DFT results

* M'-yttrium tantalate: PET-MAD-S 1.6 (machine-learned potential) atomic volume 12.3 Å³ per atom [observed: volume = 12.22 Å³/atom (diffraction)]
* K2Li2SnTe4 in Fmm2: GGA-PBEsol hole effective mass (harmonic mean over directions) 0.626 m_e, G_Hill 10.79 GPa, polycrystalline Young's modulus (Hill) 27.05 GPa, Poisson's ratio from the Hill-averaged bulk and shear moduli 0.253, polycrystalline longitudinal elastic wave velocity vl 2.743 km s⁻¹
* TlHSnF6 in P1: GGA-PBEsol ΔHf -2.14 eV/atom
* B4PAsSb2 in Pmm2, No. 25: PET-OMat-S (machine-learned potential) Debye characteristic temperature from elastic data 560.9 K
* CaSn2Sb in P4/mmm, No. 123: PET-OMat-S (machine-learned potential) atomic volume 27.7 Å³ per atom
* ScAgS2 in P-421m, No. 113, on the lattice of ScAgSe2: r²SCAN mean nearest-neighbour (NN) spacing 2.619 Å, average distance from the S site to its 5 nearest neighbors 2.698 Å
* tungsten phosphide in P-6m2, No. 187: HSE electronic density of states near the Fermi level (within about 0.4 eV) 0.311 states/eV per atom
* RhPdZn2 in P4/mmm, No. 123: PET-OMAD-S (machine-learned potential) (remark: without LO-TO splitting) highest Γ-point phonon frequency 240 1/cm
* Zr6AlC in R-3: r2SCAN+D3(BJ) electronic density of states near the Fermi level (within about 0.2 eV) 0.929 states/eV per atom
* HgZn3TeS3 in Cm, No. 8: HSE ΔHf -0.67 eV/atom
* Lu2Sn in P63/mmc: r²SCAN mass density 10.22 g/cm3, mean nearest-neighbour (NN) spacing 3.085 Å, lattice parameter along the a axis 5.234 Å, c lattice constant 6.421 Å, average distance from the Sn site to its 11 nearest neighbors 3.274 Å
* PtPd3 in P-6m2, No. 187: WC electronic density of states near the Fermi level (within about 0.2 eV) 2.055 states/eV per atom, ⟨vF⟩ 2.531 10⁵ m/s, relative energy E_rel (reference: Pm-3m structure) 25.55 meV per atom